At the HSE06 level, Li2CaTiO4 (Pnma) shows a calculated energy gap of 6.47 eV.
According to r2SCAN+U, LiVO3 (P-1) has a calculated energy gap of 3.39 eV. Experiment gives LiVO3 (C2/c) a band gap of 3.1 eV (powder, 295 K, diffuse reflectance).
According to HSE06, RaLa2O4 (#62) has a calculated energy gap of 4.70 eV.
According to HSE06, Cs2CuBi (#63) has a calculated energy gap of 1.34 eV.